Computed values

La₂FeGe₄ in No. 38, neutral germanium vacancy (V_Ge) (site 1 of 4), 35-atom supercell, referenced to the pure elements by HSE06 (remark: doubtful: it includes the strain energy of another functional's geometry) → energy of formation 1.4 eV
Nb₃MoAl₂C₂ in No. 156, tantalum atom occupying a niobium lattice site (Ta_Nb) (site 1 of 3), on 1 of 12 sublattice sites by r2SCAN → near-Fermi-level density of states (DOS, window half-width ≈ 0.4 eV) 0.367 states/eV per atom
Ni₄AgPdSn₈ in No. 12 by HSE06 → near-Fermi-level density of states (DOS, window half-width ≈ 0.4 eV) 0.277 states/eV per atom, formation energy referenced to the R3̄m phases of Ni₂AgSn₄ and Ni₂PdSn₄ -0.184 meV atom⁻¹
Nb₅In (110) in No. 123, t_film = 7.2 Å by HSEsol+SOC (remark: doubtful: it includes the strain energy of another functional's geometry) → surface energy σ 2.4 J/m2
iron monoboride (FeB) in No. 63, beryllium atom occupying an iron lattice site (Be_Fe), on 1 of 12 sublattice sites by r2SCAN → near-Fermi-level density of states (DOS, window half-width ≈ 0.4 eV) 0.459 states/eV per atom, electron spin polarization in an energy window around E_F -43.03 %, cell spin magnetic moment 19.75 μB, max. atomic spin moment m_s 2.018 μB
CrIrNi (010) in No. 11, t_film = 4.2 Å by vdW-DF-cx → vacuum work function 4.9 eV
Ba₂Pt in No. 166 by PBEsol → frequency of the lowest Γ-point optical mode (negative values denote imaginary frequencies) 67.05 cm^-1
W₃Ag₂ (001) in No. 12, t_film = 7.9 Å by PBEsol → near-Fermi-level density of states (DOS, window half-width ≈ 0.2 eV) 0.919 states/eV per atom
SrPtCuAl₅ (010) in No. 44, t_film = 7.3 Å by BEEF-vdW → computed band gap E_g 0.0 eV
Zr₂VS₄Te₂ in No. 8 by r2SCAN → computed band gap E_g 0.0 eV
ZrV₂Ru₃ (110) in No. 123, t_film = 8.4 Å by r2SCAN → vacuum work function 4.4 eV
Mg₃Pt₁₂Ge in No. 123, neutral interstitial carbon (Cᵢ), 32-atom supercell, referenced to the pure elements by PET-MAD-S 1.6 (machine-learned potential) → energy of formation 1.7 eV
Sc₄InAl, (11-20) film, thickness ≈ 7 Å by LDA → vacuum work function 4.0 eV
Al₂B₃P₄As in No. 160 by LDA (remark: doubtful: it includes the strain energy of another functional's geometry) → enthalpy of formation -0.2 eV per atom
MoNi₂ (001) in No. 139, t_film = 16.1 Å by LDA → vacuum work function 4.6 eV
LiVO₂ in No. 141, neutral oxygen vacancy (Vac_O), 32-atom host supercell by HSE06 → near-Fermi-level density of states (DOS, window half-width ≈ 0.4 eV) 0.022 states/eV per atom, cell spin magnetic moment 0.001 μB, max. atomic spin moment m_s 1.615 μB
Ir2NiGa in Fm-3m by OFR2 → near-Fermi-level density of states (DOS, window half-width ≈ 0.4 eV) 0.824 states/eV per atom, electron spin polarization in an energy window around E_F -32.43 %, max. atomic spin moment m_s 0.923 μB
LaNi₂Si₂ (100) in No. 129, t_film = 4.0 Å by r2SCAN+rVV10 → vacuum work function 3.7 eV
CsIBr in No. 8 by CAM-B3LYP → highest Gamma-point phonon wavenumber of the calculated cell 202.3 cm^-1, formation energy referenced to the C2/m phases of CsBr₂ and CsI₂ -18.16 meV atom⁻¹
BeZnS₂ (100) in No. 33, t_film = 6.2 Å by HSE06 → mean distance to the closest neighbouring atom 2.085 angstrom, distance between the top and bottom atomic planes of the slab 4.569 angstrom, closest atom–atom distance 1.973 angstrom
SrCu₂SiS₄ in No. 121 by PBEsol → computed minimum vertical band gap 1.320 eV [expt.: SrCu2SiS4 (P31): smallest direct gap = 3.4 eV (powder, diffuse reflectance)]
V₃W₃Mo₂ in No. 71 by PET-OMat-S (machine-learned potential) → enthalpy of formation -0.1 eV per atom
GeSbSe in No. 12, sheet, thickness 1 layer by LDA (remark: doubtful: it includes the strain energy of another functional's geometry) → enthalpy of formation 0.1 eV per atom
AgHS in No. 12 by HSE06 → computed maximum gap around the Fermi energy 1.645 eV, computed electronic gap between occupied and empty levels 1.645 eV